Computed values

Compound; Space group; System; Theory; Remark; Result; measured
HfWCSi; R3m; ε_biax = -0.8% in the (0001) plane; r²SCAN; -; volume 14.1 Å³ per atom; -
Zr5Al2C3; R-3m; ε_biax = +1.6% in the (11-20) plane; GGA-PBEsol; -; "cell parameter along the c axis 52.26 Å; crystal density 5.470 g/cc; mean nearest-neighbor separation 2.435 Å; shortest C nearest-neighbour distance 2.241 Å; d_max from C to its first coordination shell 2.397 Å; strain perpendicular to the (11-20) plane -0.734 %"; -
kesterite Cu2ZnSnSe4; -; -; GGA-PBEsol; -; volume 22.7 Å³ per atom; Cu2ZnSnSe4 (I-42m): volume 22.93 Å³/atom (diffraction)
ordered FeSe0.5Te0.5; P-6m2; uniaxially strained by -3% along [1-100]; SevenNet-l3i5 (machine-learned potential); -; volume 16.7 Å³ per atom; -
Co3Fe; C2/m; ε_biax = +2.4% in the (001) plane; GGA-PBEsol; -; "lattice parameter along the a axis 8.368 Å; b 2.526 Å; cell parameter along the c axis 4.183 Å; crystal density 8.942 g/cc; mean nearest-neighbor separation 2.430 Å; shortest Co nearest-neighbour distance 2.417 Å"; -
TiAl3O6; R3; -; MACE-MPA-0 (machine-learned potential); without LO-TO splitting; highest phonon wavenumber at q = 0 (without LO–TO splitting) 688 cm-1; -
WO3; P-421m; -; HSE06@PBE; -; calculated direct band gap 2.830 eV; WO3 (P21/c): smallest direct gap 3.5 eV (direct optical gap, photoelectrochemical)
Cd5HgS5Se; P31m; -; PET-OMat-S (machine-learned potential); -; E_f -0.56 eV atom⁻¹; -